First-principles data

Calculations on Ba2YNbO6 in Fm-3m with r²SCAN yield a shear modulus G of 85 GPa and an E-modulus of 214 GPa. Experimentally, Ba2YNbO6 (Fm-3m) has a Young's modulus of 217 GPa (nanoindentation).
Calculations on ScCuB4 in Cmmm with GGA-PBE yield a shear modulus G of 104 GPa and an E-modulus of 265 GPa.
Calculations on rhombohedral AlGaO₃ in R3̄, No. 148 with r²SCAN yield a shear modulus G of 127 GPa and an E-modulus of 325 GPa.
With r²SCAN, we obtain for Rh2BiSb in P21/m a shear modulus G of 48 GPa and an E-modulus of 128 GPa.